First-principles data

| Compound | Symmetry | System | Theory | Remark | Result | experimental value |
|---|---|---|---|---|---|---|
| GeI$_{2}$ | P3m1, trigonal | - | r²SCAN+rVV10 | - | minimum optical phonon frequency ω$_{min}$ at the Γ point (imaginary modes negative) 14.80 cm^-1 | - |
| Pb$_{2}$CuS$_{3}$ | Immm, orthorhombic | - | DFT-r2SCAN | - | theoretical density 6.889 g/cm³; mean distance to the closest neighbouring atom 2.527 Å; lattice parameter a 3.963 Å; unit cell dimension b 4.653 Å; unit-cell edge length c 15.01 Å; average distance from the Pb site to its 7 nearest neighbors 3.025 Å | - |
| TlHgRhI$_{6}$ | P312, trigonal | - | DFT-PBEsol | - | formation energy from the elements -0.50 eV/atom | - |
| D022 VPd$_{3}$ | I4/mmm, tetragonal | +2% biaxial strain parallel to (001) | AM05+SOC | - | DOS near E$_{F}$ (about ±0.2 eV) 0.892 states/eV per atom; largest atomic spin magnetic moment 0.505 μ_B; maximum absolute m$_{orb}$ over all atomic sites 0.009 μ_B | - |
| GeSi3 | I-42d | +1.5% uniaxial strain along [100] | LC-ωPBE | - | calculated bandgap 5.09 eV | - |
| YGeTe | P4/nmm, tetragonal | - | PET-MAD-S 1.6 (machine-learned potential) | - | C44 34.58 GPa; Poisson's ratio from the Hill-averaged bulk and shear moduli 0.236; polycrystalline longitudinal elastic wave velocity v$_{l}$ 4.109 km/s; transverse wave speed c$_{T}$ in a polycrystalline solid 2.416 km/s; Debye temperature (elastic) 270.7 K | - |
| Ni$_{2}$Ga$_{2}$Sn | P$\bar{3}$m1, trigonal | -1.5% biaxial strain parallel to (0001) | HSE03 | - | V/N 14.9 Å^3/atom | - |
| Ag3Co | I4/mmm | - | DFT-PBEsol | not the ground state; doubtful: differences from other cells or methods may come from unequal k-meshes, smearings or other settings | minimum optical phonon frequency ω$_{min}$ at the Γ point (imaginary modes negative) 121.6 cm^-1 | - |
| Sr$_{4}$Zn | Pm$\bar{3}$m, cubic | constrained to the Sr$_{4}$Ag lattice | PET-OMat-S (machine-learned potential) | without LO-TO splitting | top zone-centre optical mode 146 cm^-1 | - |
| Fe$_{3}$RuGa$_{12}$ | Amm2, orthorhombic | - | DFT-r2SCAN | - | harmonic mean of the directional hole effective masses 0.763 m_0; max. Γ phonon freq. (computed cell) 348.7 cm^-1; ΔE$_{mix}$ vs. P42/mnm FeGa$_{3}$ and P42/mnm RuGa$_{3}$ 4.195 meV/atom | - |
| stannite-type Cu$_{2}$ZnSiTe$_{4}$ | - | pressurized to 6 GPa | DFT-r2SCAN | - | calculated bandgap 0.65 eV | Cu2ZnSiTe4 (tetragonal, I-42m) at ambient pressure: band gap = 1.47 eV |
| Ti$_{2}$AgAl$_{3}$ | Cmmm, orthorhombic | -1.5% biaxial strain parallel to (010) | DFT-HSE06 | - | DOS near E$_{F}$ (about ±0.2 eV) 0.278 states/eV per atom; strain energy 5.069 meV/atom; mean biaxial stress (tension positive) -3.451 GPa | - |
| Zn$_{4}$SnTe$_{5}$ | I4/mmm, tetragonal | - | DFT-HSE06 | - | formation energy from the elements -0.25 eV/atom | - |
| Ag$_{2}$LaYSe$_{4}$ | P2/m, monoclinic | - | DFT-PBEsol | - | Hill-averaged shear modulus G$_{H}$ 17.99 GPa; VRH Young's modulus 49.42 GPa; Poisson's ratio from the Hill-averaged bulk and shear moduli 0.374; polycrystalline longitudinal elastic wave velocity v$_{l}$ 3.671 km/s; transverse wave speed c$_{T}$ in a polycrystalline solid 1.649 km/s | - |
| Pb$_{2}$InO$_{3}$F | P4/nmm, tetragonal | - | DFT-PBEsol | - | average electron effective mass 0.51 m_0 | - |
| 1T-SnSe2 | P-3m1 | - | SCAN0 | - | calculated minimum direct band gap 2.781 eV | smallest direct gap = 1.62 eV (CdI2 type, single crystal, 300 K, forbidden direct transitions, optical absorption edge) |
| WPd$_{2}$Ag | P4/mmm, tetragonal | +1.5% biaxial strain parallel to (001) | MACE-MPA-0 (machine-learned potential) | - | V/N 16.3 Å^3/atom | - |
| W$_{4}$Nb$_{3}$ | R3m, rhombohedral | - | DFT-r2SCAN | - | theoretical density 14.45 g/cm³; mean distance to the closest neighbouring atom 2.757 Å; lattice parameter a 4.543 Å; unit-cell edge length c 19.56 Å; average distance from the Nb site to its 8 nearest neighbors 2.794 Å | - |
| LuAuOS | Cmme, orthorhombic | - | DFT-r2SCAN | - | average electron effective mass 0.72 m_0 | - |
| rhombohedral BaTiO$_{3}$ | R3m, rhombohedral | - | TPSS | - | V/N 12.9 Å^3/atom | volume = 12.84 Å³/atom (diffraction) |
| Bi2O2Se | I4/mmm | +1.5% biaxial strain in the (110) plane | DFT-PBEsol | without LO-TO splitting | top zone-centre optical mode 440 cm^-1 | - |
| orthorhombic LaInO3 | Pnma | - | MACE-MPA-0 (machine-learned potential) | - | V/N 14.4 Å^3/atom | volume = 13.97 Å³/atom (295 K, diffraction) |
| Mg$_{2}$Cd$_{2}$S$_{3}$Se | P3m1, trigonal | - | DFT-PBEsol | - | n$_{∞}$ (orientational average) 2.309 | - |
| LiSn$_{2}$Cl$_{5}$ | P1, triclinic | - | DD-r²SCANH+SOC | - | calculated bandgap 4.05 eV | - |
| HfRu$_{2}$P$_{2}$ | I4/mmm, tetragonal | - | DFT-r2SCAN | - | ρλ figure of merit for c-axis transport 9.982 10⁻¹⁶ Ω m² | - |
| NiSi$_{2}$ | Fm$\bar{3}$m, cubic | - | DFT-r2SCAN | - | minimum optical phonon frequency ω$_{min}$ at the Γ point (imaginary modes negative) 318.1 cm^-1; λ 0.274; 300 K electron mean free path 13.82 nm | - |
| Ti$_{6}$Nb$_{3}$NiPd$_{2}$ | Cmmm, orthorhombic | - | HSEsol | - | V/N 15.6 Å^3/atom | - |
| TaNbBi$_{2}$ | Pmm2, orthorhombic | +2% biaxial strain parallel to (010) | DFT-PBEsol | doubtful: it relaxed to a cell whose proportions differ from the given one's by over 8% | V/N 22.6 Å^3/atom | - |
| Au$_{2}$ZnSiO$_{4}$ | I$\bar{4}$, tetragonal | - | SevenNet-l3i5 (machine-learned potential) | - | formation energy from the elements -1.12 eV/atom | - |
| CaPtPb2O6 | Cmmm | - | DFT-PBEsol | - | minimum optical phonon frequency ω$_{min}$ at the Γ point (imaginary modes negative) 68.46 cm^-1 | - |
| Mg2SnSiN4 | I-42m | at 8 GPa | HSE06+BSE | - | refractive index n at 589 nm with electron-hole interaction 2.302 | - |
| Zn$_{3}$SiGe$_{2}$P$_{6}$ | C2, monoclinic | - | DFT-PBEsol | - | compression modulus 87 GPa | - |